Computed values

In experiments on unstrained BP (zinc blende, F-43m), the highest zone-centre phonon is 794 cm⁻¹ (300 K, Raman scattering). Calculations on wurtzite BP (space group P63mc) (+2.25% biaxial strain in the (11-20) plane) with LDA (remark: without LO-TO splitting) yield a highest Γ-point phonon frequency of 797 1/cm.
In the lab, Si0.5Ge0.5 (diamond-type random alloy, Fd-3m) shows a highest zone-centre phonon of 490 cm⁻¹ (film, 300 K, Raman scattering). Calculations on zinc-blende SiGe (space group F-43m, #216) ([110] axis strained by +2.25%, remaining dimensions unchanged) with r2SCAN (remark: without LO-TO splitting) yield a highest Γ-point phonon frequency of 411 1/cm.